DFT results

Within r²SCAN, orthorhombic MoNiB₂ (space group Pnma, orthorhombic) is found to have a volume of 9.2 Å³/atom.
In the lab, unstrained ZnAl2O4 (Fd-3m) shows a volume of 9.44 Å³/atom (diffraction). gahnite (ZnAl₂O₄) (-0.5% uniaxial strain along [110]) was studied in r²SCAN, where its volume equals 9.4 Å³/atom.
Mg4Ir3RhPt4Zn4 (space group P-43m) was studied in MACE-MPA-0 (machine-learned potential), where its volume equals 14.7 Å³/atom.
rhombohedral Ag₂ZrCl₆ (space group R3̄, rhombohedral) was studied in PET-MAD-S 1.6+D3(BJ) (machine-learned potential), where its volume equals 24.4 Å³/atom.
Within PET-MAD-S 1.6 (machine-learned potential), rhombohedral WSiC₂ (space group R3m, rhombohedral) (+1.6% uniaxial strain along [1-100]) is found to have a volume of 11.5 Å³/atom.
Pb2HgS2Cl2 (space group C2/m) (+3% biaxial strain in the (001) plane) was studied in HSE06, where its volume equals 34.0 Å³/atom.
Within r²SCAN, tetragonal Cu₂Ge₂SSe₃ (space group I4/mmm, tetragonal) (at 4 GPa) is found to have a volume of 17.6 Å³/atom.
Within r2SCAN+D3(BJ), rhombohedral Bi₃SbSeTe₅ (space group R3m, rhombohedral) (at 2 GPa) is found to have a volume of 31.6 Å³/atom.
Within HSE06+D3, GeI3 (space group R-3) (at 4 GPa) is found to have a volume of 34.2 Å³/atom.
As measured, Cu2ZnSnS4 (I-4) at ambient pressure has a volume of 20.02 Å³/atom (293 K, diffraction). wurtzstannite Cu₂ZnSnS₄ (at 4 GPa) was studied in HSE06, where its volume equals 19.2 Å³/atom.
Within HSE06, hexagonal CaInSn (space group P6₃/mmc, hexagonal) (at 2 GPa) is found to have a volume of 25.8 Å³/atom.
MoWAl10 (space group P312) was studied in PBEsol, where its volume equals 15.1 Å³/atom.
triclinic Rb₂BaZn₂S₄ (space group P1̄, triclinic) (P-1 order with 50% unlike pairs) was studied in r²SCAN, where its volume equals 28.1 Å³/atom.
LaFeSe3 (space group Pnma) (spins alternating (010) planes) was studied in PBEsol, where its volume equals 21.5 Å³/atom.
orthorhombic B₄BiAsSb₂ (space group Amm2, orthorhombic) was studied in MACE-MPA-0 (machine-learned potential), where its volume equals 17.8 Å³/atom.
When NbS (P63/mmc) is measured, the volume is 15.42 Å³/atom (diffraction). Within LDA, NiAs-type NbS (space group P63/mmc) is found to have a volume of 14.8 Å³/atom.
Within PET-OMat-S (machine-learned potential), tetragonal WAs (space group I4₁md, tetragonal) is found to have a volume of 16.5 Å³/atom.
Within PET-OMat-S (machine-learned potential), trigonal RbNiO₆I (space group P312, trigonal) is found to have a volume of 15.9 Å³/atom.
Nb3Si2 (space group P4/mbm) (-3% biaxial strain in the (110) plane) was studied in PET-OMat-S (machine-learned potential), where its volume equals 15.5 Å³/atom.
Within r²SCAN, tetragonal Zr₆IrCo (space group I4/mmm, tetragonal) is found to have a volume of 20.1 Å³/atom.
Within MACE-MPA-0 (machine-learned potential), monoclinic Pb₆SSeTe₄ (space group Cm, monoclinic) (-1% biaxial strain in the (100) plane) is found to have a volume of 32.7 Å³/atom.
NiPd5 (space group C2/m) was studied in PBEsol, where its volume equals 14.0 Å³/atom.
In the lab, unstrained CsUCuSe3 (Cmcm) shows a volume of 29.22 Å³/atom (153 K, diffraction). orthorhombic CsUCuSe₃ (space group Cmcm, orthorhombic) (+0.5% biaxial strain in the (100) plane) was studied in PBEsol, where its volume equals 28.1 Å³/atom.
Within PBEsol, trigonal Sr₃Nb₂TiO₉ (space group P3̄m1, trigonal) is found to have a volume of 12.6 Å³/atom.
HgIn4Sb4Se (space group R3m) was studied in PBEsol, where its volume equals 33.6 Å³/atom.
Within PBEsol, orthorhombic In₂Ga₂AlSb₅ (space group C222₁, orthorhombic) (+0.5% biaxial strain in the (001) plane) is found to have a volume of 31.2 Å³/atom.
Within r²SCAN, Mg3Zn3SeTe5 (space group P3m1) is found to have a volume of 30.0 Å³/atom.
Within AM05, orthorhombic YBO₂Se (space group Cmc2₁, orthorhombic) is found to have a volume of 19.2 Å³/atom.
Within PBEsol, tetragonal Mg₂ZnS₂Se (space group I4mm, tetragonal) is found to have a volume of 17.8 Å³/atom.
As measured, CaAgAs (P-62m) has a volume of 21.32 Å³/atom (diffraction). hexagonal CaAgAs (space group P6̄2m, hexagonal) was studied in WC, where its volume equals 20.9 Å³/atom.
CTe2 (space group Pbcn) was studied in r2SCAN+D3(BJ), where its volume equals 34.9 Å³/atom.
tetragonal Ag₉Cu (space group P4/m, tetragonal) (-3% biaxial strain in the (100) plane) was studied in PBEsol, where its volume equals 15.8 Å³/atom.